First-principles data

Compound	Symmetry	System	Theory	Atomic volume [Å³/atom]	experiment
Zr2CN	I41/amd	-	HSE06	12.4	-
GeO	No. 198	-	CHGNet 0.3.0 (machine-learned potential)	16.3	-
GaCuCl4	No. 82	-	PET-OMat-S (machine-learned potential)	27.9	GaCuCl4 (P-42c): volume = 24.90 Å³/atom (288 K, diffraction)
Sc2SbBi	P63/mmc	at 4 GPa	PET-OMat-S (machine-learned potential)	25.2	-
Ag2In2SeS3	Pm	-	PBEsol	24.9	-
ordered Rb1.5K0.5S	No. 115	-	BLYP	40.8	-
InAl2NAs2	P3m1	-	PET-OMat-S (machine-learned potential)	20.7	-
Ca2SrAs2	No. 164	-	PBEsol	29.7	-
AlTiSr2O6	No. 225	-	TM	11.5	-
Ag2SiSe3	No. 36	-	HSE06	25.1	-
ZrLiNO	No. 59	-	r²SCAN	10.9	-
MoP2	C2/m	at 3 GPa	LDA	14.0	-